| formula | symmetry | case | theory | remark | result | lab value |
|---|---|---|---|---|---|---|
| ordered Sn0.5Ge0.5Te | R3m | (11-20) slab, film thickness 10.7 Å | GGA-PBE | - | ionisation energy 4.27 eV | - |
| ordered W0.5Mo0.5Se2 | P-6m2 | neutral molybdenum-on-tungsten antisite, +0.75% biaxial (0001) strain, 24-atom supercell, elemental reference states | PET-OMat-S+D3(BJ) (machine-learned potential) | - | E_form -0.37 eV | - |
| potassium fluoride | Fm-3m | (001) slab, film thickness 10.8 Å | GGA-PBEsol | - | CBM depth below vacuum 0.76 eV | - |
| ordered Hf0.75Zr0.25Se2 | P2/m | sheet, 1 monolayer | HSE06@PBE | - | ionisation energy 5.90 eV | - |
| Mg2ZnO3 | P-3m1 | Sb substituting for Mg, under +1.2% of biaxial strain in the (0001) plane ({111} on the underlying cubic axes), 1 in 8 | DFT-LDA | - | a-axis lattice constant 2.998 Å; lattice parameter c 7.484 Å; mean distance between the dopant and its 6 nearest neighbours 2.258 Å; relative variation of the volume per atom 4.315 % | - |
| sodium bismuth sulfide | R-3m | (11-20) slab, film thickness 4.0 Å | PBE+D3(BJ) | - | ionisation energy 4.83 eV | - |
| W5Mo | Cmmm | (010) slab, film thickness 9.0 Å | GGA-PBE | - | E_surf 3.19 J/m2 | - |
| CsTlTiF6 | P3m1 | - | GGA-PBEsol | doubtful | directionally averaged hole effective mass (harmonic mean) 2.666 m0 | - |
| TiTa4VC4 | C2/m | - | GGA-PBEsol | - | electronic density of states near the Fermi level (within about 0.4 eV) 0.286 states/eV per atom | - |
| Pt2Al3 | P-3m1 | In substituting for Al (11-fold site), 1 in 18 | GGA-PBEsol | - | electronic density of states near the Fermi level (within about 0.4 eV) 0.191 states/eV per atom | - |
| AlSb | F-43m | Ga substituting for Al, 1 in 27 | HSE | - | computed maximum bandgap in the neighbourhood of the Fermi energy 1.836 eV; computed energy gap between occupied and unoccupied states 1.836 eV | undoped AlSb (F-43m): band gap 1.6 eV |
| strontium lanthanum gallate | I4mm | (100) slab, film thickness 5.8 Å | GGA-PBEsol | - | average nearest-neighbor distance 2.076 Å; slab thickness between the outermost nuclei 4.152 Å; separation of the closest pair of atoms 1.894 Å | - |
| GaSb | I-4m2 | (100) surface, 13.6 Å film | GGA-PBEsol | - | electronic density of states near the Fermi level (within about 0.2 eV) 0.439 states/eV per atom | - |
| δ-titanium hydride | Fm-3m | (111) slab, film thickness 5.1 Å | GGA-PBE | - | work function 4.16 eV | - |
| NbPdSi | Pnma | (001) slab, film thickness 14.8 Å | GGA-PBE | doubtful: it includes the strain energy of another functional's geometry | E_surf 2.17 J/m2 | - |
| hafnium germanate | Cmmm | (100) slab, film thickness 6.5 Å | HSE06@PBE | - | computed minimum direct band gap 3.150 eV | - |
| ordered Cd0.25Mg0.75Se | P-43m | - | GGA-PBE | - | ε(0) 8.1 | - |
| potassium lutetium tetrafluoride | R-3m | - | GGA-PBE | doubtful | directionally averaged hole effective mass (harmonic mean) 5.567 m0 | - |
| Ta3NbN4O4 | P1 | - | GGA-PBE | - | atomic volume 13.7 Å3/atom | - |
| In2GaAlN4 | Cm | (010) slab, film thickness 6.7 Å | PET-OMat-S (machine-learned potential) | - | E_surf 1.41 J/m2 | - |
| Ag2CuSn | Pm | (010) surface, 6.9 Å film | GGA-PBEsol | - | E_surf 0.84 J/m2 | - |
| GST124 | R-3m | (10-11) slab, film thickness 7.3 Å | GGA-PBEsol | - | E_surf 0.35 J/m2 | - |
| NbW2Mo3C6 | P3m1 | substitutional boron on the carbon site (site 2 of 6), doped with 16.7% boron | GGA-PBE | - | electronic density of states near the Fermi level (within about 0.4 eV) 0.380 states/eV per atom | - |
| SrPb2F6 | P-3m1 | - | GGA-PBEsol | - | ε(0) 19.7 | - |